DFT results

Task: estimate the DFT (LDA) result for the (001) facet of Ni5Al (space group Pmmn) (9.9 Å slab).
Answer: work function 4.3 eV

Q: What does r2SCAN+SOC give for the (100) surface of YRhBi2 (space group P4/nmm) (9.0 Å film)?
A: The work function is 3.9 eV.

Q: What does DFT-PBEsol give for the (010) facet of CaY2Te3 (space group Immm) (9.2 Å slab)?
A: The work function is 2.9 eV.

Task: estimate the DFT (LDA) result for the (010) facet of MgRuIn2 (space group Cmcm) (10.5 Å slab).
Answer: work function 3.0 eV

Task: estimate the HISS result for the (100) facet of Ni4ZnAl (space group C2/m) (15.3 Å slab).
Answer: work function 4.2 eV

Q: What does r2SCAN+SOC give for the (110) facet of CdS (space group P4_2/mnm) (12.5 Å slab)?
A: The work function is 4.9 eV.
Measurements on CdS (wurtzite, P63mc) find a work function of 4.4 eV (n-type).

Q: What does DFT-r2SCAN give for the (11-20) facet of TiNbCAs (space group P-6m2) (8.1 Å slab)?
A: The work function is 4.1 eV.

Q: What does DFT-PBEsol give for the (100) surface of IrAlO4 (space group Cmmm) (6.2 Å film)?
A: The work function is 7.0 eV.

Q: What does r2SCAN+rVV10 give for the (0001) facet of Cu3In2 (space group P-3m1) (10.8 Å slab)?
A: The work function is 4.2 eV.

Task: estimate the DFT-r2SCAN result for the (11-20) facet of CoCuAl3 (space group R3m) (8.2 Å slab) (remark: doubtful).
Answer: work function 4.1 eV

Q: What does MGGAC give for a free-standing 2D crystal of alpha-Nb3Br8 (N = 2 layers)?
A: The work function is 4.8 eV.

Q: What does DFT-PBEsol give for the (110) facet of MoAs2 (space group Cmc2_1) (9.3 Å slab)?
A: The work function is 4.9 eV.

Task: estimate the HSE12 result for the (10-10) facet of Mg2Ge (space group P-62m) (6.2 Å slab).
Answer: work function 4.0 eV

Q: What does r2SCAN+SOC give for the (100) surface of IrRh3 (space group I4/mmm) (9.5 Å film)?
A: The work function is 5.2 eV.

Task: estimate the TASK result for the (010) facet of TiW (space group Cmme) (9.1 Å slab).
Answer: work function 4.3 eV

Task: estimate the DFT-HSE06 result for the (110) surface of AmP (space group Fm-3m) (11.9 Å film).
Answer: work function 3.3 eV

Q: What does DFT-r2SCAN give for the (001) facet of FePt2 (space group I4_1/amd) (23.0 Å slab)?
A: The work function is 5.2 eV.

Q: What does r2SCAN+D3(BJ)-ATM give for the (001) surface of V (space group Pm-3n) (4.1 Å film)?
A: The work function is 4.4 eV.
Measurements on V (Im-3m) find a work function of 4.3 eV.

Task: estimate the DFT-PBEsol result for the (001) facet of TiMnSb (space group P4/nmm) (12.1 Å slab).
Answer: work function 3.6 eV

Task: estimate the optPBE-vdW result for a (101)-oriented slab of NiCuIn4 (around 7 Å thick, {111} surface in the parent cubic setting, substitutional Sn on the outermost In sites).
Answer: work function 4.5 eV

Task: estimate the DFT (LDA) result for the (110) facet of PdIrTe3 (space group Cmc2_1) (8.0 Å slab).
Answer: work function 5.1 eV

Task: estimate the DFT (LDA) result for the (110) facet of ScHfP2 (space group I4_1/amd) (7.4 Å slab).
Answer: work function 4.0 eV

Q: What does DFT-PBEsol give for the (100) facet of InGa2Sn (space group P4/nmm) (7.4 Å slab)?
A: The work function is 4.0 eV.

Q: What does DFT-r2SCAN give for the (010) facet of Pd5Ni4 (space group Immm) (8.0 Å slab)?
A: The work function is 4.4 eV.